Simulation summary

Y$_{6}$P$_{5}$As (C2/m); PET-OMAD-S (machine-learned potential); shear modulus (Hill average) 53.82 GPa; Young's modulus (Hill average) 132.4 GPa; Poisson's ratio (Hill average) 0.230; longitudinal speed of sound in a polycrystal 5.690 km/s; transverse speed of sound in a polycrystal 3.370 km/s; elastic Debye temperature 394.9 K
Ca$_{2}$MoN$_{3}$ (P-1); MVS; calculated smallest direct gap 1.242 eV
Hf$_{2}$CN$_{4}$ (P-3m1), (11-20) facet, thickness t = 3.5 Å; HISS+SOC; electron affinity 2.66 eV
ZrTiPd (I4mm), Hf substituting for Ti, 1 in 9; r²SCAN; substitution energy -0.12 eV
zinc-blende CdS, iron at the cadmium position, 1 of 16 replaced; N12; net spin moment of the cell 3.999 μB; largest spin moment on one atom 3.162 μB
MgY3N (R-3c), (10-10) surface, 7.9 Å film; r2SCAN+D3(BJ); work function 2.87 eV
MoPt2 (Immm); HSEsol+SOC; density of states within about 0.2 eV of the Fermi level 0.509 states/eV per atom; mean Fermi velocity 5.954 10⁵ m/s
BaZnO$_{2}$ (Cmcm); WC; volume 15.3 Å³ per atom [experiment: BaZnO2 (P3121): volume = 17.00 Å³/atom (diffraction)]
Zr$_{2}$CrTi$_{2}$Mn (Cmcm); GGA-PBEsol; energy of formation -0.07 eV per atom
Nb$_{2}$GaN (P6$_{3}$/mmc), (11-20) facet, thickness t = 7.8 Å; GGA-PBEsol; surface energy 2.14 J/m²
WReS$_{2}$Se$_{2}$ (Cm), ultrathin sheet, 1L; DFT-LDA (remark: doubtful); work function 4.40 eV
ZrRhZnIn (F-43m), (110) surface, 6.9 Å film; GGA-PBEsol; work function 4.19 eV
KIrF$_{6}$ (R-3m), (11-20) facet, thickness t = 11.4 Å; HISS; calculated band gap 2.56 eV
Mg$_{3}$RhCu$_{2}$In$_{3}$ (P-62m), (10-10) facet, thickness t = 6.6 Å; HSE (remark: doubtful: it includes the strain energy of another functional's geometry); surface energy 0.86 J/m²
YWN$_{2}$ (Pnma), (001) facet, thickness t = 5.2 Å; r²SCAN; mean distance to the nearest neighbour 2.074 Å; distance between the film's outermost nuclei 4.860 Å; shortest distance between two atoms 1.927 Å
Co$_{11}$Pb$_{5}$ (Pm-3m); r²SCAN; energy of formation 0.55 eV per atom
In2Se (P-3m1), (10-10) surface, 10.5 Å film; HSE; density of states within about 0.2 eV of the Fermi level 0.151 states/eV per atom
Ag3Zn3Ga2 (C2/m); HISS; density of states within about 0.2 eV of the Fermi level 0.225 states/eV per atom
Pt$_{4}$Cu$_{5}$Ge (P-1), (100) facet, thickness t = 8.5 Å; HSE (remark: doubtful: it includes the strain energy of another functional's geometry); surface energy 1.67 J/m²
ScCuSnSe$_{2}$Te (Cmcm), (110) facet, thickness t = 11.3 Å; GGA-PBEsol; calculated band gap 0.61 eV
Ti$_{3}$MoGa$_{2}$ (Cmmm); GGA-PBEsol (remark: without LO-TO splitting); top optical phonon 318 cm⁻¹
Y4CuSn8 (Pmm2); vdW-DF2 (remark: doubtful); density of states within about 0.4 eV of the Fermi level 0.392 states/eV per atom
InAl$_{2}$AsSb$_{2}$ (Imm2), (010) facet, thickness t = 6.5 Å; r2SCAN+rVV10; ionization potential 5.33 eV
SrSiV$_{2}$O$_{8}$ (P-3), (10-10) facet, thickness t = 9.2 Å; GGA-PBEsol; surface energy 0.74 J/m²